rhombohedral ordered In0.2Ga0.8P [#160], +2% strain along the [0001] axis, no transverse cell relaxation by r²SCAN => static dielectric constant ε0 12.1
orthorhombic AsCs2Li4Sb [#25] by GGA-PBEsol (remark: doubtful) => static dielectric constant ε0 12.3
triclinic Al2Au2S3Se [#1] by GGA-PBEsol (remark: doubtful) => static dielectric constant ε0 13.3
monoclinic O2Te [#5], -3% isotropic strain within the (100) plane by r²SCAN => static dielectric constant ε0 16.9 [measured: unstrained O2Te (P41212): static permittivity 23.4 (single crystal, 298 K)]
monoclinic Mg3SSeTe [#8] by GGA-PBEsol => static dielectric constant ε0 7.6
δ-Ga2O3, at 6 GPa by r²SCAN+D3(BJ) => static dielectric constant ε0 11.3 [measured: Ga2O3 (C2/m) at ambient pressure: static permittivity 10 (approximate)]
cubic BNbO4 [#216], +1% isotropic strain within the (001) plane by GGA-PBEsol => static dielectric constant ε0 5.6
cubic aluminum nitride (AlN) [#216] by r²SCAN => static dielectric constant ε0 8.0 [measured: AlN (F-43m): static permittivity 8.07 (film, from the ellipsometric dielectric function)]
tetragonal Ga2Se2Te [#109], [001] axis strained uniaxially by -0.5% by GGA-PBEsol => static dielectric constant ε0 10.1
monoclinic SSe2Zn3 [#9] by GGA-PBEsol => static dielectric constant ε0 9.9
monoclinic rubidium strontium cadmium sulfide (Rb2SrCd2S4) [#12], +1% isotropic strain within the (001) plane by r²SCAN => static dielectric constant ε0 10.0
hexagonal silver aluminum selenide (AgAlSe2) [#194] by r²SCAN => static dielectric constant ε0 10.0